First-principles data

DD-r2SCANH run on ScAl2F9 (space group No. 164) finished: computed band gap = 13.94 eV
HSEsol run on calcium metaniobate (space group No. 12), under biaxial strain of +0.5% in the (001) plane finished: volume = 13.5 Å³/atom; vs experiment: unstrained CaNb2O6 (Pbcn): volume = 12.41 Å³/atom (diffraction)
r²SCAN run on MoSnS3Se (space group No. 12) finished: volume = 23.1 Å³/atom
MACE-MPA-0 (machine-learned potential) run on PbMgSnTe3 (space group No. 44) finished: formation energy = -0.51 eV/atom